crystal, symmetry, case, experiment, functional, remark, result
Mo3Fe3Sn2, Amm2, +2.4% uniaxial strain along [001], -, AM05, -, magnetic moment per atom 0.87 μB/atom
Cs2BiAsO4, No. 5, on the lattice of Cs2BiSbO4, -, hybrid DFT (HSE06), -, theoretical smallest direct gap 3.355 eV
layered Li2MnO3, No. 12, at 9 GPa, "Li2MnO3 (C2/m) at ambient pressure: band gap = 2.17 eV (powder, diffuse reflectance)", DFT-LDA, -, theoretical bandgap energy 1.43 eV
Na2Be2O3, No. 14, +1.12% shear strain between [001] and [010], -, DFT (PBEsol), without LO-TO splitting, highest phonon wavenumber at q = 0 (without LO–TO splitting) 822 cm⁻¹
potassium niobate, No. 99, -2.4% biaxial strain in the (001) plane, -, DFT (PBE), -, theoretical bandgap energy 1.65 eV
α-silicon nitride, -, -, "optical gap = 5.6 eV (powder, diffuse reflectance edge)", PBE0@PBE, -, theoretical smallest direct gap 6.897 eV
Pb2TiSnO6, P4mm, +1% uniaxial strain along [110], -, PBEsol0, -, theoretical smallest direct gap 4.178 eV
MoVS3Te, P3m1, -1.2% biaxial strain in the (0001) plane, -, PBE+D3(BJ), -, volume 17.9 Å3/atom
Tm2FeCo3Ge4, No. 115, -, -, DFT (PBE), -, enthalpy of formation -0.56 eV per atom
Al5N2P2As, No. 119, -, -, DFT (PBEsol), -, ρ_calc 3.090 g/cm³; average nearest-neighbour interatomic distance 2.133 Å; lattice constant a 3.601 Å; unit cell dimension c 24.85 Å; average Al-site bond length (first coordination sphere) 2.158 Å
holmium nitride, No. 225, -, saturation moment per atom = 4.6 μB (0 K), WC, -, magnetic moment per atom 2.03 μB/atom
CoFe, No. 187, "+2% uniaxial strain along [0001], other dimensions held", -, DFT-LDA, doubtful, "average DOS within approximately ±0.2 eV of the Fermi level 1.914 states/eV per atom; average band velocity magnitude at E_F 2.414 10⁵ m/s; E_strained − E_unstrained 8.075 meV per atom; uniaxial stress (+ tensile, − compressive) 11.85 GPa"
nickel dioxide, -, 2D slab, -, DFT (PBEsol), without LO-TO splitting, highest phonon wavenumber at q = 0 (without LO–TO splitting) 663 cm⁻¹
WTi3Se5TeS2, No. 156, +3% shear strain between [1-100] and [0001], -, rVV10, doubtful: the cell may not be fully relaxed, E_strained − E_unstrained 0.356 meV per atom; shearing stress (τ) 0.162 GPa
ordered Ba0.5Sr0.5ZrO3, No. 38, "+2.4% biaxial strain in the (100) plane, other dimensions held", -, HSE06@PBE, -, theoretical smallest direct gap 5.538 eV
cuprous aluminum tetrachloride, No. 10, -1.2% uniaxial strain along [100], -, PBE+D3(BJ), -, average electron effective mass 0.47 m_0
Li5VSi2O8, No. 5, -, -, DFT (r2SCAN), -, "theoretical E_g sampled on the k-grid (possibly larger than the full-zone gap, set to 0 when less than 0.1 eV) 1.67 eV"
MgZn5O6, No. 115, -0.75% uniaxial strain along [100], -, PBE0@PBE, -, theoretical smallest direct gap 3.374 eV
diruthenium phosphide, No. 62, +0.5% biaxial strain in the (001) plane, unstrained Ru2P (Pnma): volume = 13.09 Å³/atom (diffraction), SevenNet-l3i5 (machine-learned potential), -, volume 13.5 Å3/atom
MgSnO2, No. 99, -, -, PBE+D3(BJ), -, lattice constant a 3.864 Å; unit cell dimension c 4.584 Å; ρ_calc 4.246 g/cm³; average nearest-neighbour interatomic distance 2.057 Å
trigonal tellurium, -, -, "bulk modulus = 23 GPa (298 K, isothermal)", PBE+D3(BJ), -, bulk modulus 36 GPa
Sn2ZnO3, No. 35, -, -, DFT-LDA, -, volume 16.3 Å3/atom
SnSi6C7, No. 160, +1% biaxial strain in the (0001) plane, -, DFT (r2SCAN), -, (0001) out-of-plane strain -0.205 %
LaCuOSe, P4/nmm, "-2.4% biaxial strain in the (001) plane, other dimensions held", -, DFT (PBEsol), without LO-TO splitting, highest phonon wavenumber at q = 0 (without LO–TO splitting) 470 cm⁻¹